DFT-LDA predicts that CsRbCaBrI₃ (#44) (remark: without LO-TO splitting) has a top optical phonon of 248 cm-1.
MACE-MPA-0 (machine-learned potential) gives In4AlGaN4Sb2 (P1) (remark: without LO-TO splitting) a top optical phonon of 586 cm-1.
DFT (r2SCAN) gives CoAuBi₃ (#11) (under biaxial strain of +2% in the (001) plane, other dimensions fixed) (remark: without LO-TO splitting) a top optical phonon of 218 cm-1.
PET-OMat-S (machine-learned potential) gives CaRu₂GeAs (#107) (remark: without LO-TO splitting) a top optical phonon of 276 cm-1.
DFT (PBEsol) gives hexagonal InFeO₃ (remark: not the ground state; doubtful; without LO-TO splitting) a top optical phonon of 669 cm-1.
DFT (r2SCAN) predicts that CaV2O6 (C2/m) (-1.5% biaxial strain in the (001) plane) (remark: without LO-TO splitting) has a top optical phonon of 1003 cm-1. Measurements on unstrained CaV2O6 (C2/m) find a highest zone-centre phonon of 958 cm⁻¹ (powder, Raman spectroscopy).
DFT (PBEsol) predicts that Cs₃KLi₂P₂ (#6) (under +3.38% shear between [001] and [010]) (remark: without LO-TO splitting) has a top optical phonon of 509 cm-1.
DFT (r2SCAN) predicts that NbCr₂ (#227) (using the VCr₂ cell parameters) (remark: without LO-TO splitting) has a top optical phonon of 494 cm-1.